Crystal & Space group & Case & Method & Calculated lowest direct bandgap [eV] & experiment \\
\hline
Li₃N & P6/mmm, No. 191 & +0.5% biaxial strain in the (0001) plane & HSE06@PBE & 2.291 & - \\
ordered GeS₀.₁₂₅Se₀.₈₇₅ & Cm, No. 8 & -1.5% uniaxial strain along [010] & DFT-LDA & 0.768 & - \\
InGaAlN₃ & P3m1, No. 156 & - & HSE06@PBE & 1.861 & - \\
HfSiC₂ & P6₃mc, No. 186 & at 10 GPa & DFT-LDA & 0.947 & - \\
Li₅AgCl₆ & P3̄m1, No. 164 & -4.5% uniaxial strain along [1-100] & HSE06@PBE & 4.991 & - \\
ScAlSb2 & P3m1 & at 4 GPa & GW (G₀W₀@PBEsol) & 1.730 & - \\
t-ZrO₂ & - & -3% uniaxial strain along [001] & r2SCAN meta-GGA & 4.388 & ZrO2 (tetragonal, P42/nmc): smallest direct gap = 5.87 eV (film, nanostructure, 5 nm layers in Al2O3 nanolaminate, Al2O3 absorption subtracted, optical transmission and reflection) \\
ZrSiO₄ & F4̄3m, No. 216 & - & r2SCAN meta-GGA & 5.465 & - \\
GeSiS4 & I-4 & +2% biaxial strain in the (001) plane, other dimensions held & HSE06@PBE & 3.723 & - \\
GaTaAs₂Br₂ & Pm, No. 6 & at 0.5 GPa & HSE06 hybrid DFT & 1.147 & - \\
Al₆Se₇ & P2₁/m, No. 11 & on the lattice of In6Se7 & HSE06 hybrid DFT & 1.055 & - \\
CdHgSnTe4 & I-4 & - & PBE0 & 1.472 & - \\
MgZnO2 & R3m & -2.4% biaxial strain in the (0001) plane & GGA-PBEsol & 1.627 & MgZnO2 (alloy, P63mc): band gap = 4.5 eV (film) \\
ordered ZnS₀.₅Se₀.₅ & Pmn2₁, No. 31 & - & HSE06 hybrid DFT & 2.811 & - \\
cubic CaTiO₃ & Pm3̄m, No. 221 & - & GW (G₀W₀@LDA) & 3.958 & CaTiO3 (orthorhombic perovskite, Pnma): smallest direct gap = 3.5 eV (Gamma-Gamma, approximate) \\
Sb₂O₅ & P2₁/c, No. 14 & -1.6% biaxial strain in the (100) plane & HSE06 hybrid DFT & 2.049 & - \\